- CeNb4Ru5 (space group P4/m): DFT (r2SCAN) (remark: the magnetic order is undecided) largest site-resolved magnetic moment 0.64 μB, μ_0M 0.08 T, Fermi-level spin polarization magnitude 23 %, energy of the lowest non-ferromagnetic order relative to the ferromagnetic state 1 meV per magnetic atom
- Lu4NbTl3 (space group I4/mcm): DFT (r2SCAN) largest site-resolved magnetic moment 0.37 μB, μ_0M 0.06 T, Fermi-level spin polarization magnitude 5 %, energy of the lowest non-ferromagnetic order relative to the ferromagnetic state 1 meV per magnetic atom
- EuNi4B (space group P6/mmm): DFT (PBE) largest site-resolved magnetic moment 6.53 μB, μ_0M 1.00 T, Fermi-level spin polarization magnitude 67 %, energy of the lowest non-ferromagnetic order relative to the ferromagnetic state 6 meV per magnetic atom
- BaPaUO6 (space group P2_12_12_1): r2SCAN+U largest site-resolved magnetic moment 0.91 μB, μ_0M 0.00 T, energy of the lowest non-ferromagnetic order relative to the ferromagnetic state -2 meV per magnetic atom
- Tl2AuCrF6 (space group Fm-3m): r2SCAN+U largest site-resolved magnetic moment 2.42 μB, μ_0M 0.00 T, energy of the lowest non-ferromagnetic order relative to the ferromagnetic state -1 meV per magnetic atom
- Li2CrO3 (space group C2/m): r2SCAN+U largest site-resolved magnetic moment 1.67 μB, μ_0M 0.00 T, energy of the lowest non-ferromagnetic order relative to the ferromagnetic state -7 meV per magnetic atom
- CeAuGa (space group Imm2): DFT (r2SCAN) largest site-resolved magnetic moment 1.03 μB, μ_0M 0.19 T, Fermi-level spin polarization magnitude 34 %, energy of the lowest non-ferromagnetic order relative to the ferromagnetic state 1 meV per magnetic atom
- MnCrO4 (space group Pca2_1): r2SCANh largest site-resolved magnetic moment 2.58 μB, μ_0M 1.01 T [measured: Mn0.5Cr0.5O2 (alloy, orthorhombically distorted rutile, CaCl2 type, Pnnm): saturation moment per atom = 0.107 μB]
- CdMn4Fe3O12 (space group Im-3): DFT (r2SCAN) largest site-resolved magnetic moment 3.58 μB, μ_0M 0.00 T, Fermi-level spin polarization magnitude 100 %, energy of the lowest non-ferromagnetic order relative to the ferromagnetic state -92 meV per magnetic atom
- MnTaF8 (space group C2): r2SCAN+U+rVV10 (remark: the magnetic order is undecided) largest site-resolved magnetic moment 3.16 μB, μ_0M 0.00 T, energy of the lowest non-ferromagnetic order relative to the ferromagnetic state 0.0 meV per magnetic atom
- CuV2O6 (space group Cmmm): DFT (r2SCAN) (remark: the magnetic order is undecided) largest site-resolved magnetic moment 0.67 μB, μ_0M 0.06 T, energy of the lowest non-ferromagnetic order relative to the ferromagnetic state 0.0 meV per magnetic atom [measured: CuV2O6 (triclinic, P-1): ordered moment = 0.7 μB (for Cu, 0 K, powder neutron diffraction with NMR extrapolation)]
- Li2Co4O5 (space group I-4m2): DFT (r2SCAN) largest site-resolved magnetic moment 2.31 μB, μ_0M 0.00 T, energy of the lowest non-ferromagnetic order relative to the ferromagnetic state -118 meV per magnetic atom
- Zr2Fe3Al (space group R-3m): DFT (r2SCAN) largest site-resolved magnetic moment 2.42 μB, μ_0M 0.00 T, Fermi-level spin polarization magnitude 0.0 %, energy of the lowest non-ferromagnetic order relative to the ferromagnetic state -10 meV per magnetic atom
- layered LiCrO2: r2SCAN+U largest site-resolved magnetic moment 2.41 μB, μ_0M 0.00 T, energy of the lowest non-ferromagnetic order relative to the ferromagnetic state -45 meV per magnetic atom [measured: ordered moment = 2.68 μB (for Cr, neutron diffraction)]
- Li3CrI4Br2 (space group C2): r2SCAN+rVV10 (remark: the magnetic order is undecided) largest site-resolved magnetic moment 2.96 μB, μ_0M 0.12 T, energy of the lowest non-ferromagnetic order relative to the ferromagnetic state 0.0 meV per magnetic atom
- CaGdAgS3 (space group C2/m): r2SCAN+rVV10 largest site-resolved magnetic moment 6.95 μB, μ_0M 0.00 T, energy of the lowest non-ferromagnetic order relative to the ferromagnetic state -1 meV per magnetic atom
- NiVCl6 (space group R-3): r2SCAN+U largest site-resolved magnetic moment 1.66 μB, μ_0M 0.00 T, energy of the lowest non-ferromagnetic order relative to the ferromagnetic state -15 meV per magnetic atom
- CsFeCu3As2 (space group P2_1/m): r2SCAN+rVV10 (remark: the magnetic order is undecided) largest site-resolved magnetic moment 2.96 μB, μ_0M 0.00 T, Fermi-level spin polarization magnitude 0.0 %, energy of the lowest non-ferromagnetic order relative to the ferromagnetic state -1 meV per magnetic atom
- MnNb2S4 (space group Pc): r2SCAN+rVV10 largest site-resolved magnetic moment 4.14 μB, μ_0M 0.00 T, energy of the lowest non-ferromagnetic order relative to the ferromagnetic state -35 meV per magnetic atom
- Pm3Y2S4 (space group P-3m1): r2SCAN+rVV10 (remark: 4f moments left out) largest site-resolved magnetic moment 0.16 μB, μ_0M 0.06 T, Fermi-level spin polarization magnitude 7 %, energy of the lowest non-ferromagnetic order relative to the ferromagnetic state 25 meV per magnetic atom
- MgFe3Ge2 (space group P6/mmm): DFT (PBE) largest site-resolved magnetic moment 1.93 μB, μ_0M 0.00 T, Fermi-level spin polarization magnitude 0.0 %, energy of the lowest non-ferromagnetic order relative to the ferromagnetic state -30 meV per magnetic atom
- CuNi3O4 (space group Cmmm): DFT (r2SCAN) (remark: the magnetic order is undecided) largest site-resolved magnetic moment 1.57 μB, μ_0M 0.00 T, energy of the lowest non-ferromagnetic order relative to the ferromagnetic state -78 meV per magnetic atom
- Fe2AuF3 (space group C2): DFT (r2SCAN) largest site-resolved magnetic moment 3.33 μB, μ_0M 0.00 T, energy of the lowest non-ferromagnetic order relative to the ferromagnetic state -14 meV per magnetic atom
- NaMnPd2O6 (space group C2/m): hybrid DFT (HSE06) largest site-resolved magnetic moment 3.35 μB, μ_0M 0.35 T, energy of the lowest non-ferromagnetic order relative to the ferromagnetic state 0.0 meV per magnetic atom
- Ni4Hf4S11 (space group P-3m1): DFT (r2SCAN) (remark: the magnetic order is undecided) largest site-resolved magnetic moment 0.17 μB, μ_0M 0.00 T, Fermi-level spin polarization magnitude 0.0 %, energy of the lowest non-ferromagnetic order relative to the ferromagnetic state 0.0 meV per magnetic atom
- MnGaO2(OH)2 (space group Fdd2): r2SCAN+U largest site-resolved magnetic moment 3.36 μB, μ_0M 0.00 T, energy of the lowest non-ferromagnetic order relative to the ferromagnetic state -9.4 meV per magnetic atom
- CuCrO2 (space group R-3m): DFT (PBE) largest site-resolved magnetic moment 2.33 μB, μ_0M 0.00 T, energy of the lowest non-ferromagnetic order relative to the ferromagnetic state -40 meV per magnetic atom [measured: ordered moment = 2.8 μB (for Cr, give or take 0.2, the largest moment of an elliptical helix, at 5 K, by neutron diffraction, on a single crystal)]
- MnRhP (space group P4/nmm): DFT (r2SCAN) largest site-resolved magnetic moment 3.55 μB, μ_0M 0.93 T, Fermi-level spin polarization magnitude 27 %, energy of the lowest non-ferromagnetic order relative to the ferromagnetic state 18.6 meV per magnetic atom [measured: MnRhP (P-62m): saturation moment per atom = 1 μB (4.2 K, magnetization)]
- Ca4MnO5 (space group R-3m): r2SCAN+U largest site-resolved magnetic moment 4.32 μB, μ_0M 0.00 T, energy of the lowest non-ferromagnetic order relative to the ferromagnetic state -38 meV per magnetic atom
- Cu3Mg2V2O10 (space group P-3m1): DFT (r2SCAN) largest site-resolved magnetic moment 0.59 μB, μ_0M 0.00 T, energy of the lowest non-ferromagnetic order relative to the ferromagnetic state -23 meV per magnetic atom
- K2AgF6 (space group C2/m): r2SCANh largest site-resolved magnetic moment 0.39 μB, μ_0M 0.00 T, energy of the lowest non-ferromagnetic order relative to the ferromagnetic state -3 meV per magnetic atom
- LiMnF3 (space group R3m): r2SCAN+U largest site-resolved magnetic moment 4.24 μB, μ_0M 0.00 T, energy of the lowest non-ferromagnetic order relative to the ferromagnetic state -5 meV per magnetic atom